Calculated properties

cubic CsPbBr3 [Pm-3m], -1.5% uniaxial strain along [110] by LAK → direction-averaged hole mass m_h (harmonic mean) 0.212 m_e, strain energy 0.432 meV/atom, uniaxial normal stress (compression negative) -0.204 GPa [experiment: unstrained CsPbBr3 (Pnma): hole mass = 0.24 m_e (single crystal, angle-resolved photoelectron spectroscopy)]
Lu₂GaScO₆ [P6̄m2, no. 187] by PET-OMAD-S (machine-learned potential) → V/N 13 A^3/atom
Ti₄HfCN₄ [R3m, no. 160], (0001) biaxial strain, ε = -2.25% by PET-OMAD-S (machine-learned potential) → V/N 10 A^3/atom
NaTl-type LiGa by DFT (PBEsol) (remark: doubtful) → lattice parameter a 6.153 Å, average distance from each atom to its closest neighbor 2.664 Å [experiment: a = 6.202 Å (cubic)]
willemite-II Si₃N₄, pressure: 2 GPa by SevenNet-l3i5 (machine-learned potential) → V/N 10 A^3/atom [experiment: Si3N4 (P63/m) at ambient pressure: volume = 10.39 Å³/atom (150 K, diffraction)]
Ge₅Si [P3m1, no. 156], (112̄0) biaxial strain, ε = +0.75% by GFN1-xTB (tight binding) (remark: without LO-TO splitting) → highest-frequency Γ mode without LO–TO splitting 313 cm-1
HfZrO4 [P-4m2], +0.8% biaxial strain in the (001) plane by PW91 → theoretical band gap E_g 4.2 eV
ZrO₂ [Pca2₁, no. 29], +2.25% axial strain in the [001] direction by DFT (PBE) → strain energy 5.554 meV/atom, uniaxial normal stress (compression negative) 6.934 GPa
InSe, two-dimensional structure by DFT (PBE) → lowest zone-center optical phonon frequency (negative if imaginary) 36.50 cm-1
LiTaO3 [C2/c], -3% biaxial strain in the (100) plane, other dimensions held by MACE-MPA-0 (machine-learned potential) → strain energy 12.54 meV/atom, mean in-plane stress (negative in compression) -5.837 GPa
HfTi₃O₈ [Cmmm, no. 65], (010) biaxial strain, ε = +1.5% by HSE06 hybrid DFT → theoretical band gap E_g 3.4 eV
AuAsP2S7 [C2] by SevenNet-l3i5+D3(BJ) (machine-learned potential) → modulus of rigidity (Hill average) 10.78 GPa, Young's modulus (Voigt–Reuss–Hill average) 28.31 GPa, Poisson's ratio ν_H in the Hill approximation 0.314, longitudinal sound velocity v_l (polycrystalline) 3.245 km/s, v_t (polycrystal) 1.691 km/s, θ_D^el 199.9 K